Calculations on GeSiO4 (space group Cmmm, orthorhombic) (+3% strain applied along the [010] axis) with DFT-PBEsol (remark: without LO-TO splitting) yield a highest optical phonon frequency at Γ of 843 cm⁻¹.
With DFT-PBE, we obtain for Li2TaNbO6 (space group R3) (remark: without LO-TO splitting) a highest optical phonon frequency at Γ of 870 cm⁻¹.
With PET-OMAD-S (machine-learned potential), we obtain for SnZnTa2 (space group Pmmm, orthorhombic) ((001) biaxial strain, ε = +0.8%) (remark: without LO-TO splitting) a highest optical phonon frequency at Γ of 199 cm⁻¹.
With EAM (force field), we obtain for MoW (space group Cmme, orthorhombic) ((010) biaxial strain, ε = +1%) (remark: without LO-TO splitting) a highest optical phonon frequency at Γ of 262 cm⁻¹.
Calculations on Ru2PbCaO6 (space group P4/mmm, tetragonal) with MACE-MPA-0 (machine-learned potential) (remark: without LO-TO splitting) yield a highest optical phonon frequency at Γ of 681 cm⁻¹.
With DFT-PBEsol, we obtain for Sn2NaAsBr2 (space group P-6m2, hexagonal) (remark: without LO-TO splitting) a highest optical phonon frequency at Γ of 175 cm⁻¹.
With vdW-DF, we obtain for NbHfC2 (space group P4/mmm, tetragonal) (remark: without LO-TO splitting) a highest optical phonon frequency at Γ of 602 cm⁻¹.
Calculations on tiemannite (HgSe) ((111) biaxial strain, ε = -2.4%) with DFT-PBEsol (remark: without LO-TO splitting) yield a highest optical phonon frequency at Γ of 138 cm⁻¹. Experiment gives unstrained HgSe (F-43m) a highest zone-centre phonon of 133 cm⁻¹ (90 K, Raman scattering).
With MACE-MPA-0 (machine-learned potential), we obtain for GeS (space group R3m, rhombohedral) (-4.5% equibiaxial strain in (0001), other strain components zero) (remark: without LO-TO splitting) a highest optical phonon frequency at Γ of 198 cm⁻¹.
With DFT-PBE, we obtain for AuCuSn2 (space group P-3m1) (remark: without LO-TO splitting) a highest optical phonon frequency at Γ of 190 cm⁻¹.
With DFT (LDA), we obtain for rock-salt VO (remark: not the ground state; doubtful; without LO-TO splitting) a highest optical phonon frequency at Γ of 265 cm⁻¹.
With DFT-PBE, we obtain for cubic CrN (remark: not the ground state; without LO-TO splitting) a highest optical phonon frequency at Γ of 223 cm⁻¹. When CrN (Fm-3m) is measured, the highest zone-centre phonon is 403 cm⁻¹ (film, 300 K, far-infrared ellipsometry).
Calculations on BiNaSe2 (space group R-3m, rhombohedral) with PET-MAD-S 1.6 (machine-learned potential) (remark: without LO-TO splitting) yield a highest optical phonon frequency at Γ of 169 cm⁻¹.
Calculations on La2O2Se (space group P-3m1, trigonal) ((0001) biaxial strain, ε = -3%) with DFT-PBEsol (remark: without LO-TO splitting) yield a highest optical phonon frequency at Γ of 404 cm⁻¹.
With PBE+D3, we obtain for rhombohedral Sb (space group R-3m) (-1.2% biaxial strain in the (0001) plane) (remark: without LO-TO splitting) a highest optical phonon frequency at Γ of 147 cm⁻¹. Experimentally, unstrained Sb (rhombohedral beta-phase (grey arsenic type), R-3m) has a highest zone-centre phonon of 149.2 cm⁻¹ (Raman spectroscopy).
With PET-MAD-S 1.6 (machine-learned potential), we obtain for SrCsBrCl2 (space group P4/mmm, tetragonal) (remark: without LO-TO splitting) a highest optical phonon frequency at Γ of 243 cm⁻¹.